First-principles data

La3Cu2Sn4 (C2/m), -2% (100) biaxial strain by DFT-LDA -> mean density of states in a window of roughly ±0.2 eV centred on EF 0.431 states/eV per atom
B6As5Sb (Pm) by DFT (PBEsol) -> directionally averaged hole effective mass (harmonic mean) 0.238 m0, median energy of optical excitations 5.350 eV
BeCu2GeS4 (I-4) by TASK -> electron effective mass m* 0.50 m0
YAu (Cmcm) by r2SCAN meta-GGA -> a 3.741 Å, b 10.97 Å, lattice constant c 4.637 Å, crystal density 9.976 g cm⁻³, average nearest-neighbour interatomic distance 3.009 Å
CaNiBr6 (R-3) by r2SCAN+rVV10 (remark: doubtful: it includes the strain energy of another functional's geometry) -> formation enthalpy -1.15 eV/atom
C7H7N5O2S (P-1) by rVV10 (remark: without LO-TO splitting) -> maximum zone-center phonon frequency (no LO-TO splitting) 3457 cm^-1
NiCo6Al (P4/mmm) by EAM (force field) -> cell volume per atom 11.7 Å³ per atom
Sc2MnCuSi4 (Amm2), +2.4% biaxial strain in the (001) plane by BEEF-vdW -> mean density of states in a window of roughly ±0.2 eV centred on EF 0.500 states/eV per atom, energy difference ΔE with respect to the unstrained lattice 14.91 meV/atom, average in-plane stress (σxx + σyy)/2 (tensile > 0) 6.739 GPa
K2CaH4 (I4/mmm) by DFT-LDA (remark: doubtful) -> directionally averaged hole effective mass (harmonic mean) 2.142 m0
Sr2ScBiSn2O9 (Cmmm) by DFT (PBEsol) -> median energy of optical excitations 6.311 eV
MoIr3 (Cmcm), at the lattice parameters of MnIr3 by DFT (PBEsol) -> mean density of states in a window of roughly ±0.4 eV centred on EF 0.544 states/eV per atom
FeCo2PtN (P4/mmm), P = 6 GPa by DFT (PBEsol) -> mean density of states in a window of roughly ±0.2 eV centred on EF 0.853 states/eV per atom, spin polarisation of the electronic states near the Fermi level -54.53 %, maximum local spin moment 2.533 μB, MAE per atom (> 0 for easy axis) -0.040 meV/atom, magneto-crystalline anisotropy energy (MAE) per volume (positive values favour an easy axis) -0.619 MJ/m³, μ_orb of the most magnetic element 0.033 μB
Sr3ZnS4 (P4/mmm) by DFT (PBEsol) (remark: without LO-TO splitting) -> maximum zone-center phonon frequency (no LO-TO splitting) 365 cm^-1
α-Co (P63/mmc), -2.4% [1-100] uniaxial strain, lateral dimensions fixed by DFT (PBEsol) -> mean density of states in a window of roughly ±0.2 eV centred on EF 0.851 states/eV per atom, spin polarisation of the electronic states near the Fermi level -61.06 %, maximum local spin moment 1.543 μB, energy difference ΔE with respect to the unstrained lattice 8.743 meV/atom, uniaxial normal stress (compression negative) -11.30 GPa; vs observed: unstrained Co (P63/mmc): ordered moment 1.71 μB (powder, for Co)
Ga3AlN3Sb (Pm) by PET-MAD-S 1.6 (machine-learned potential) -> softest optical mode frequency at q = 0 (negative if unstable) 81.32 cm^-1
W3PtS6Se2 (P3m1) by r2SCAN+rVV10 -> cell volume per atom 19.2 Å³ per atom
V3WCo2Ge3 (Amm2) by r2SCAN meta-GGA -> formation enthalpy -0.18 eV/atom
NaCl-type HgSe, I4/mmm before relaxation by DFT-LDA -> mean density of states in a window of roughly ±0.2 eV centred on EF 0.508 states/eV per atom, average Fermi velocity 7.142 10⁵ m/s, energy relative to the rock-salt phase 0.00 meV/atom
Sr3Ru2Se7 (I4/mmm) by DFT (PBEsol) -> mean density of states in a window of roughly ±0.4 eV centred on EF 0.709 states/eV per atom
Pd20AgAu3 (I4/mmm), +1.6% axial strain in the [110] direction by HSE06 hybrid DFT -> computed bandgap energy 0.00 eV
In4C2SSe (I-4) by HSE06 hybrid DFT -> computed bandgap energy 1.31 eV
Zr3Pd2PtIn3 (P-62m) by TASK -> mean density of states in a window of roughly ±0.2 eV centred on EF 0.301 states/eV per atom
V6PtAl (Pm-3) by MACE-MPA-0 (machine-learned potential) -> Voigt–Reuss–Hill shear modulus 68.15 GPa, E_Hill 179.1 GPa, elastic stiffness c11 262.0 GPa, elastic stiffness c12 109.8 GPa, elastic stiffness c44 63.32 GPa, Poisson's ratio (Hill) 0.314
ZnNbF6 (Fm-3m), -1.5% (001) biaxial strain by optB86b-vdW -> energy difference ΔE with respect to the unstrained lattice 5.866 meV/atom, average in-plane stress (σxx + σyy)/2 (tensile > 0) -3.536 GPa
Mo2CoAg (Pmm2) by SevenNet-l3i5 (machine-learned potential) -> formation enthalpy 0.42 eV/atom
MnTe2 (P63mc) by TPSS -> net spin moment 1.04 μB per atom
VAu4 (C2/m), [010]–[100] shear strain: +1.2% by r2SCAN meta-GGA (remark: doubtful: the result may have an error that comes from the set-up or the analysis) -> maximum local spin moment 2.438 μB; vs observed: unstrained VAu4 (I4/m): ordered moment 1 μB (for V, pulsed-field magnetization)
VSn2PtS8 (P-3m1) by SCAN -> maximum local spin moment 1.380 μB
C12H30I4N2 (C2/m) by r2SCAN meta-GGA -> a 26.05 Å, crystal density 2.031 g cm⁻³, average nearest-neighbour interatomic distance 1.264 Å, β angle of the conventional unit cell 96.48 deg, d_min(N–first shell) 1.495 Å, longest N–neighbour distance in the first coordination sphere 1.514 Å; vs observed: a = 25.963, b = 7.559, c = 5.826 Å (single crystal, 295 K, single-crystal X-ray diffraction, on the paper's own axes)
C4H3As3 (Pc) by r2SCAN+D3(BJ) -> electron effective mass m* 1.91 m0
CaZn2O3 (P3m1), P = 6 GPa by HSE06@PBE -> computed minimum vertical band gap 3.091 eV
Ca2CrP3 (P-1) by PET-OMAD-S (machine-learned potential) -> cell volume per atom 19.0 Å³ per atom